Simulation summary

TlVO2 [P212121] | PBE+U | mean atomic volume: 17.8 Å3/atom
Ag9InSn2 [P-6m2] | PBE | mean atomic volume: 19.9 Å3/atom
WMoO6 [P21] | PBEsol | mean atomic volume: 13.8 Å3/atom
NaVPO₅ [C2/c], spin polarization neglected | r²SCAN | mean atomic volume: 10.8 Å3/atom; vs measured: NaVPO5 (P21/c): volume 11.10 Å³/atom (293 K, diffraction)
Cd₄SnSe₄Te [R3m] | PBEsol | mean atomic volume: 24.1 Å3/atom
VCo2Sn [Fm-3m] | PET-OMat-S (machine-learned potential) | mean atomic volume: 13.6 Å3/atom; vs measured: volume 13.37 Å³/atom (diffraction)
PtGe [R3̄m] | PBE | mean atomic volume: 22.5 Å3/atom; vs measured: PtGe (Pnma): volume 16.08 Å³/atom (diffraction)
Hf₄NbN₅ [I4/mmm], +1.5% isotropic strain within the (001) plane | PET-OMat-S (machine-learned potential) | mean atomic volume: 11.8 Å3/atom
ZnAl2Se4 [Fmm2] | PET-OMAD-S (machine-learned potential) | mean atomic volume: 23.4 Å3/atom; vs measured: ZnAl2Se4 (I-4): volume 23.58 Å³/atom (diffraction)
Al₂AsSb [R3m] | PET-OMat-S (machine-learned potential) | mean atomic volume: 26.8 Å3/atom
RuCo₂NiSi₈ [P2/m], -0.5% isotropic strain within the (001) plane | PBEsol | mean atomic volume: 13.1 Å3/atom
LiIn [R3̄m] | PBEsol | mean atomic volume: 20.7 Å3/atom; vs measured: LiIn (Fd-3m): volume 19.53 Å³/atom (diffraction)
NbAs [I4₁md], -1% isotropic strain within the (110) plane | PET-OMat-S (machine-learned potential) | mean atomic volume: 17.6 Å3/atom; vs measured: unstrained NbAs (I41md): volume 17.39 Å³/atom (diffraction)
Ta₂NbC₃ [Amm2] | SevenNet-0 (machine-learned potential) | mean atomic volume: 11.7 Å3/atom
ScGe₂SbSe₅ [P3m1] | LDA | mean atomic volume: 22.6 Å3/atom
MoP [P6₃/mmc] | PBE | mean atomic volume: 17.8 Å3/atom; vs measured: MoP (P-6m2): volume 14.35 Å³/atom (diffraction)
TaVN₂ [P6̄m2], P = 3 GPa | PET-MAD-S 1.6 (machine-learned potential) | mean atomic volume: 9.7 Å3/atom
α-cristobalite SiO₂ [P4₁2₁2], -0.5% uniaxial deformation along [001] | Vashishta (force field) | mean atomic volume: 13.5 Å3/atom; vs measured: unstrained SiO2 (P41212): volume 14.27 Å³/atom (diffraction)
Si₅C₇ [Amm2], P = 1 GPa | LDA | mean atomic volume: 12.3 Å3/atom
GeSSe [P3m1], +0.5% uniaxial deformation along [11̄00] | r²SCAN+rVV10 | mean atomic volume: 21.4 Å3/atom
CuGaAsBr [I2₁2₁2₁], -1.5% uniaxial deformation along [100] | PET-OMAD-S+D3(BJ) (machine-learned potential) | mean atomic volume: 22.1 Å3/atom
Co₂Ge [Pnma] | PBEsol | mean atomic volume: 11.1 Å3/atom
MgSb₂O₆ [Cmmm] | r²SCAN | mean atomic volume: 11.3 Å3/atom; vs measured: MgSb2O6 (P42/mnm): volume 10.97 Å³/atom (diffraction)
Cr₂O₃ [R3̄c] | PBE | mean atomic volume: 9.7 Å3/atom; vs measured: volume 9.66 Å³/atom (diffraction)